Within PBE0@PBE, InGaSTe [Pmn21] (remark: doubtful) is found to have a computed electronic band gap of 1.89 eV. In experiments on bulk As2Se3 (P21/c), the band gap is 2.1 eV (crystalline). Within HSE06@PBE, a 2D form of As₂Se₃ [P2₁/c] (2-layer slab) is found to have a computed electronic band gap of 1.79 eV. Within HSE06@PBE, tetragonal ZrOS(1 0 0) surface (3.6 Å slab) is found to have a computed electronic band gap of 3.30 eV. Y2AlN3 [Immm] was studied in DFT-HSE06, where its computed electronic band gap equals 1.67 eV. B₂NP(112̄0) surface [R3m] (8.7 Å slab) was studied in DFT-PBE, where its computed electronic band gap equals 0.24 eV. Within PBEsol+D3(BJ), In₂Al₅(1 0 0) surface [C2/m] (13.4 Å slab) is found to have a computed electronic band gap of 0.00 eV. Experimentally, ReSSe (alloy, P-1) has an optical gap of 1.39 eV (exciton peak in optical absorption). ReSSe [P3̄m1] was studied in r²SCAN+rVV10, where its computed electronic band gap equals 0.00 eV. Within DFT-PBE, Ag₂CuAl(112̄0) surface [P3m1] (5.7 Å slab) is found to have a computed electronic band gap of 0.00 eV.